compound  symmetry  system  functional  remark  electron work function [eV]  experimental value
tetragonal SrSnP (110)  P4/nmm, no. 129  film 9.2 angstroms in thickness  DFT-PBEsol  -  3.53  -
TiPtSe2Te2  P3m1  sheet, 1 layer  rVV10+SOC  doubtful  5.04  -
In<sub>2</sub>PSb  -  thin film exposing the (11-20) face, ~8 Å thick, indexed on the ordered crystal's axes  DFT-r2SCAN  -  4.63  -
WTe2  Pmn21  sheet, 3 layers  rev-vdW-DF2  -  4.43  WTe2 (Pmn21): work function = 4.9 eV ((001) face, laser ARPES)
TiMoTe4  -  sheet  DFT-PBE  -  5.06  -
hexagonal AgZn<sub>3</sub> (11-20)  P-6m2, no. 187  film 7.2 angstroms in thickness  DFT-PBE  -  4.23  -
hexagonal ZrN (10-10)  P6<sub>3</sub>/mmc, no. 194  film 5.5 angstroms in thickness  WC  -  2.72  ZrN (Fm-3m): work function = 3.9 eV
cubic CoCu<sub>3</sub> (111)  Pm-3m, no. 221  film 4.1 angstroms in thickness  DFT-PBE  -  4.81  -
trigonal Ta<sub>2</sub>TiC<sub>3</sub> (10-10)  P-3m1, no. 164  film 10.8 angstroms in thickness  DFT-PBE  -  4.30  -
ω-Hf (0001)  -  film 16.2 angstroms in thickness  DFT-PBE  -  3.21  Hf (hcp, P63/mmc): work function = 3.9 eV (photoemission)
orthorhombic Zr<sub>4</sub>CrN<sub>5</sub> (010)  Immm, no. 71  film 6.8 angstroms in thickness  DFT-HSE06  doubtful: this k-mesh is coarse for a metal  2.63  -
hcp Au (0001)  P6<sub>3</sub>/mmc, no. 194  film 21.9 angstroms in thickness  DFT-r2SCAN  -  5.18  Au (Fm-3m): work function = 5 eV
hcp Mg  P63/mmc  (0001) surface, 5.2 Å film  DFT-PBE  -  3.79  work function = 3.86 eV (hcp, (0001) face)
tetragonal LaMnSi (100)  P4/nmm, no. 129  film 8.0 angstroms in thickness  DFT-PBE  -  2.92  LaMnSi (P4/nmm): work function = 3.2 eV
hexagonal TiAl (11-20)  P-6m2, no. 187  film 10.1 angstroms in thickness  DFT (LDA)  -  3.66  -
hexagonal SiC (10-10)  P6<sub>3</sub>/mmc, no. 194  film 7.4 angstroms in thickness  DFT (LDA)  doubtful  6.21  SiC (4H, P63mc): work function = 4.5 eV
hexagonal InSn (10-10)  P6<sub>3</sub>/mmc, no. 194  film 15.9 angstroms in thickness  revPBE  -  3.92  -
TiSbSe2Te2  Pm  sheet, 1 layer  DFT-PBE  -  5.12  -
hexagonal Lu (0001)  P6<sub>3</sub>/mmc, no. 194  film 8.0 angstroms in thickness  DFT-PBEsol  -  3.38  Lu (hcp, P63/mmc): work function = 3.3 eV
tetragonal HgTe (100)  I-4m2, no. 119  film 8.8 angstroms in thickness  DFT-PBE  -  4.60  HgTe (F-43m): work function = 5.9 eV
hexagonal close-packed Zn (10-10)  -  film 11.4 angstroms in thickness  PBE+D3  -  4.16  Zn (P63/mmc): work function = 4.26 eV
Ta<sub>2</sub>CS  -  thin film exposing the (11-20) face, roughly 8 angstroms thick, using the ordered phase's crystallographic axes, outermost carbon atoms replaced by silicon  DFT-PBE  -  4.55  -
orthorhombic TaNbP<sub>2</sub> (010)  Pmm2, no. 25  film 8.3 angstroms in thickness  DFT-PBEsol  -  4.80  -
orthorhombic Pd<sub>2</sub>GeSi (010)  Pmc2<sub>1</sub>, no. 26  film 18.8 angstroms in thickness  DFT-PBE  -  4.34  -
trigonal TiSSe  P3m1, no. 156  ultrathin sheet, 3 layers thick  revPBE  doubtful  5.46  -
AuGa  -  thin film exposing the (001) face, ≈13 Å thick, Ga → Zn substitution at the outermost Ga sites  DFT (LDA)  -  4.00  -
monoclinic YScCl<sub>2</sub>  P2/m, no. 10  ultrathin sheet, 2 layers thick  DFT (LDA)  -  4.80  -
beta-Sn<sub>3</sub>N<sub>4</sub> (0001)  P6<sub>3</sub>/m, no. 176  film 5.2 angstroms in thickness  PBE+D3  -  5.67  -
WMoSi4  Cmmm  (010) surface, 7.9 Å film  DFT-PBE  -  4.43  -
hexagonal BaMg<sub>2</sub> (10-10)  P6<sub>3</sub>/mmc, no. 194  film 11.2 angstroms in thickness  AM05  -  1.20  -
cubic TiNbRu<sub>2</sub> (110)  Fm-3m, no. 225  film 8.8 angstroms in thickness  DFT-PBE  -  4.44  -
cubic Pd (111)  Fm-3m, no. 225  film 9.0 angstroms in thickness  DFT-PBEsol  -  5.44  work function = 5.55 eV ((111) face)